DFT results

Formula & Symmetry & System & Theory & Result & experimental value \\
\hline
VP2O7 & P21 & - & r2SCAN+U & mean atomic volume 12.6 A^3/atom & volume 12.38 Å³/atom (diffraction) \\
SiB$_{2}$O$_{5}$ & P3$_{1}$21, no. 152 & nonmagnetic calculation & r2SCAN+rVV10 & E$_{f}$ -2.73 eV per atom & - \\
Cr5S8 & C2/m & - & r2SCAN+rVV10 & mass density 3.87 g/cm^3; energy above the convex hull of competing phases 27 meV per atom; E$_{coh}$ per atom 4.33 eV per atom; total density of states (TDOS) at E$_{F}$ 0.20 per eV per atom & - \\
Mg2Sc2O5 & P-1 & - & r2SCAN & E$_{f}$ -3.38 eV per atom & - \\
Y$_{2}$BeO$_{4}$ & P2$_{1}$/c, no. 14 & - & r2SCAN & mass density 5.37 g/cm^3; energy above the convex hull of competing phases 64 meV per atom; E$_{coh}$ per atom 6.90 eV per atom & - \\
Zn5CN2 & I-4m2 & - & r2SCAN+rVV10 & magnetic moment 0.00 Bohr magnetons per atom & - \\
RuNF$_{2}$ & C2/c, no. 15 & - & r2SCAN+rVV10 & magnetic moment 0.00 Bohr magnetons per atom & - \\
Zn$_{2}$PdIrS$_{5}$ & Pm, no. 6 & - & r2SCAN+rVV10 & mass density 6.00 g/cm^3; energy above the convex hull of competing phases 84 meV per atom; E$_{coh}$ per atom 4.05 eV per atom; total density of states (TDOS) at E$_{F}$ 0.06 per eV per atom & - \\
GdLuY$_{2}$RuBr$_{5}$ & P1, no. 1 & - & HSE06 & calculated min. direct gap 0.60 eV & - \\
RbNdTa2O6 & P-1 & - & r2SCAN & E$_{f}$ -2.98 eV per atom & - \\
MoIrAl$_{3}$ & Cmcm, no. 63 & - & r2SCAN & mean atomic volume 14.3 A^3/atom & - \\
Mn$_{3}$B & P2$_{1}$/m, no. 11 & - & r2SCAN & magnetic moment 0.73 Bohr magnetons per atom & - \\
Fe$_{4}$PS$_{7}$ & R3, no. 146 & - & r2SCAN & calculated min. direct gap 0.69 eV & - \\
AlHfBO$_{5}$ & P2$_{1}$2$_{1}$2$_{1}$, no. 19 & - & r2SCAN & mass density 6.08 g/cm^3; energy above the convex hull of competing phases 148 meV per atom; E$_{coh}$ per atom 6.92 eV per atom & - \\
LiReO4 & P1 & - & r2SCAN & magnetic moment 0.00 Bohr magnetons per atom & - \\
Ta4Nb2Mn7H3 & R32 & - & r2SCAN & bulk modulus B$_{0}$ 135 GPa & - \\
MnAl$_{3}$Ge & Pmm2, no. 25 & - & r2SCAN & mean atomic volume 16.1 A^3/atom & - \\
FeCoAl$_{2}$ & P4/mmm, no. 123 & - & PBEsol & calculated E$_{g}$ 0.00 eV & - \\
GaAl$_{2}$MoTe$_{6}$ & P$\bar{4}$2m, no. 111 & - & r2SCAN+rVV10 & mass density 5.66 g/cm^3; energy above the convex hull of competing phases 149 meV per atom; E$_{coh}$ per atom 3.44 eV per atom & - \\
FeCN$_{3}$H$_{6}$S$_{2}$ & C2/c, no. 15 & - & r2SCAN+rVV10 & mean atomic volume 12.0 A^3/atom & - \\
K4LiSn2N3 & P21 & - & r2SCAN & calculated E$_{g}$ 0.59 eV & - \\
Cu$_{2}$ZrGeO$_{6}$ & C2/m, no. 12 & - & r2SCAN+U & maximum local magnetic moment 0.71 μ_B; μ$_{0M}$ 0.00 T; energy of the lowest non-ferromagnetic order relative to the ferromagnetic state -11 meV per magnetic atom & - \\
Co12Rh3Pt & Imm2 & - & r2SCAN & maximum local magnetic moment 2.04 μ_B; μ$_{0M}$ 1.58 T; absolute DOS spin polarization at E$_{F}$ 65 %; energy of the lowest non-ferromagnetic order relative to the ferromagnetic state 77 meV per magnetic atom & - \\
CoRhBi & Cmcm, no. 63 & - & r2SCAN+rVV10 & magnetic moment 0.00 Bohr magnetons per atom & - \\
ZrTiVMnGe$_{2}$ & Pmc2$_{1}$, no. 26 & double counting: fixed, bands: pbesol, kelvin: 600 & PBEsol+DMFT at 600 K with a fixed double counting & magnetic-ion contribution to the states at the poorer edge of the DMFT gap (0 if there is no gap or a wide band sets it) 0.00 % & - \\
eta-AlF$_{3}$ & - & - & r2SCAN & mass density 2.49 g/cm^3; energy above the convex hull of competing phases 20 meV per atom; E$_{coh}$ per atom 5.41 eV per atom & AlF3 (R-3c): cohesive energy 510 kcal/mol, or 5.53 eV per atom (298 K); AlF3 (trigonal, R-3c): density 3.1 g/cm³ \\
Tl$_{2}$RaGeTe$_{4}$ & P2$_{1}$/c, no. 14 & - & r2SCAN & E$_{f}$ -0.69 eV per atom & - \\
ZnSn2Sb2 & I41/amd & - & r2SCAN+rVV10 & mean atomic volume 31.9 A^3/atom & - \\
Cu$_{3}$HfO$_{5}$ & Cm, no. 8 & - & r2SCAN & E$_{f}$ -1.59 eV per atom & - \\
Nb$_{3}$V$_{2}$Mn$_{7}$ & R3m, no. 160 & (01$\bar{1}$8)-oriented surface & r2SCAN & surface formation energy 2.34 J/m^2 & - \\
LiV$_{2}$Cr$_{2}$Co$_{2}$B$_{12}$ & Immm, no. 71 & - & r2SCAN & bulk modulus B$_{0}$ 250 GPa & - \\
TiBaN2 & P4/nmm & - & r2SCAN & bulk modulus B$_{0}$ 111 GPa & - \\